DFT results

- FeB-type PtY (010) surface, 6.7 Å thick layer: r²SCAN+rVV10 vacuum work function 3.83 eV
- NbS4W [P-6m2], Sb_{S} (next to 3 W), 1-in-16 replacement: PBE+D3(BJ) density of states N(E) averaged over approximately E_F ± 0.4 eV 0.489 states/eV per atom
- NbS3TeW [P3m1], Ta_{Nb}, 1-in-4 replacement: r²SCAN+rVV10 (remark: doubtful) density of states N(E) averaged over approximately E_F ± 0.4 eV 0.445 states/eV per atom
- MoOs (11-20) surface [P-6m2], 9.6 Å thick layer: DFT-PBEsol density of states N(E) averaged over approximately E_F ± 0.2 eV 0.797 states/eV per atom
- Au, (111) film, about 12 Å thick, with Cu for the outermost Au: AM05 vacuum work function 4.57 eV
- CaCuP (11-20) surface [P63/mmc], 8.1 Å thick layer: SevenNet-l3i5 (machine-learned potential) surface energy σ 0.97 J/m2
- CaMg9FeCo [P-6m2]: MACE-MPA-0 (machine-learned potential) arithmetic mean of the Voigt and Reuss shear moduli 20.14 GPa, aggregate Young's modulus Y (VRH) 50.59 GPa, frequency of the highest optical mode at Γ in the computed cell 271.5 cm^-1, isotropic Poisson ratio (VRH) 0.256, longitudinal sound velocity v_l (polycrystalline) 5.054 km/s, shear sound speed (polycrystalline) 2.894 km/s
- C2NbTa (11-20) surface [P-6m2], 5.5 Å thick layer: DFT-PBE D(E_F) 0.258 states/eV per atom
- InGa2N3 [P63mc]: DFT-PBEsol unit-cell parameter a 3.294 angstrom, cell length c 16.22 angstrom
- MgS5Zn4 [Imm2]: DFT-PBEsol calculated VBM–CBM gap 2.26 eV
- Al2PbS4 [Cccm], H_{i} (q = 0), 28-site supercell, all Δμ = 0 relative to the elemental phases: DFT (r2SCAN) (remark: doubtful: it includes the strain energy of another functional's geometry) ΔE_f 2.06 eV
- GaAlNP [Pmm2], neutral Al vacancy, 32-atom cell: DFT-PBEsol displacement d_max of the most displaced host atom 0.639 angstrom
- TiTaNb4N6 [P3m1]: MS2 density of states N(E) averaged over approximately E_F ± 0.4 eV 0.271 states/eV per atom
- β-Ga2O3 [C2/m], (100) surface, 11.9 Å film: HSE06@PBE electron affinity (EA) 4.44 eV [observed: electron affinity = 4 eV (single crystal, (100) face, photoemission spectroscopy)]
- SnGeSi4 [P-1]: DFT (r2SCAN) (remark: doubtful) effective mass of electrons 0.27 m_0
- normal spinel In2MgO4: SevenNet-0+D3(BJ) (machine-learned potential) volume 13.0 Å^3/atom